Calculated properties

According to PET-OMAD-S (machine-learned potential), PdZrAs$_{2}$ (space group P4/nmm, No. 129) has a cell volume per atom of 17.2 Å³ per atom.

At the SevenNet-l3i5 (machine-learned potential) level, CsCl-type PdIn shows a cell volume per atom of 18.1 Å³ per atom.

According to DFT (PBEsol), Ca$_{2}$Pd$_{3}$ (space group Cmce, No. 64) has a cell volume per atom of 20.6 Å³ per atom.

According to HSE06 hybrid DFT, Sr$_{2}$MgS$_{2}$Br$_{2}$ (space group I4/mmm, No. 139) has a cell volume per atom of 27.1 Å³ per atom.

At the DFT (PBEsol) level, InAlPAs (space group Pmn2$_{1}$, No. 31) shows a cell volume per atom of 24.1 Å³ per atom.

According to MACE-MPA-0 (machine-learned potential), Ta$_{2}$W$_{2}$Ir (space group I4/mmm, No. 139) has a cell volume per atom of 16.5 Å³ per atom.

At the rVV10 level, Sc$_{2}$CF$_{2}$ (space group P-3m1, No. 164) shows a cell volume per atom of 12.6 Å³ per atom.

According to N12, Zr$_{2}$Al (space group Cmcm, No. 63) has a cell volume per atom of 20.3 Å³ per atom.

At the PET-OMat-S (machine-learned potential) level, GdPdCd (space group P-62m) shows a cell volume per atom of 22.7 Å³ per atom. As measured, it has a volume of 21.67 Å³/atom (diffraction).

At the r2SCAN meta-GGA level, ScAg$_{2}$InO$_{4}$ (space group P-3m1, No. 164) shows a cell volume per atom of 14.3 Å³ per atom.

At the r2SCAN meta-GGA level, YRuSi (space group Pnma, No. 62) shows a cell volume per atom of 17.9 Å³ per atom.

According to r2SCAN meta-GGA, Au$_{5}$Zn$_{2}$Al$_{2}$ (space group C2/m, No. 12) has a cell volume per atom of 16.7 Å³ per atom.

At the DFT (PBEsol) level, Ti$_{2}$In$_{3}$ (space group P4/m, No. 83) shows a cell volume per atom of 19.2 Å³ per atom.

At the DFT (PBEsol) level, TmSeO$_{3}$Cl (space group Pnma, No. 62) shows a cell volume per atom of 17.8 Å³ per atom.

According to HSE06 hybrid DFT, Cu$_{2}$AlBSe$_{4}$ (space group I-4, No. 82) has a cell volume per atom of 19.4 Å³ per atom.

At the DFT (PBEsol) level, TiSiC$_{2}$ (space group Pmc2$_{1}$, No. 26) shows a cell volume per atom of 11.0 Å³ per atom.

According to HSE06 hybrid DFT, Ge$_{2}$TeS$_{3}$ (space group C2, No. 5) has a cell volume per atom of 27.8 Å³ per atom.

According to HSE06 hybrid DFT, BaCdBiF (space group P4/nmm, No. 129) has a cell volume per atom of 27.1 Å³ per atom.

According to r2SCAN meta-GGA, AuCuS$_{4}$ (space group P2/c, No. 13) has a cell volume per atom of 19.0 Å³ per atom.

According to r2SCAN+D3(BJ), MgPb$_{2}$I$_{6}$ (space group C2/m, No. 12) has a cell volume per atom of 40.6 Å³ per atom.

At the DFT (PBEsol) level, SrCa$_{3}$Pt$_{2}$Cu$_{2}$Al$_{8}$ (space group Cm, No. 8) shows a cell volume per atom of 19.6 Å³ per atom.

According to PET-OMat-S (machine-learned potential), Nb$_{8}$Cu (space group Fmmm, No. 69) has a cell volume per atom of 17.8 Å³ per atom.

At the MS2 level, CdMgHg$_{2}$S$_{3}$Se (space group Pm, No. 6) shows a cell volume per atom of 25.8 Å³ per atom.

At the SevenNet-0 (machine-learned potential) level, Ti$_{3}$IrCo$_{2}$ (space group P-3m1, No. 164) shows a cell volume per atom of 14.0 Å³ per atom.